{"compound": "ordered WGe₀.₅Si₁.₅", "space_group": "Amm2", "method": "SevenNet-l3i5 (machine-learned potential)", "mean atomic volume [A^3/atom]": 14.1}
{"compound": "MoGeSi", "space_group": "Cmmm", "system": "(010) surface plane, 8.1 Å film", "method": "PBE", "surface energy per unit area [J m-2]": 1.60}
{"compound": "orthorhombic germanium(II) sulfide", "space_group": "Pnma", "system": "ultrathin sheet, 1 layer", "method": "LDA", "electron affinity χ [eV]": 3.65, "observed": "GeS (Pnma): electron affinity 4.11 eV (photoemission ionisation energy minus band gap)"}
{"compound": "ScAl3C3", "space_group": "P63/mmc", "system": "neutral Al vacancy (4-fold site), 42-atom cell", "method": "r²SCAN", "average nearest-neighbor outward relaxation at the defect site [Å]": 0.107, "maximum atomic displacement in the host lattice [Å]": 0.290}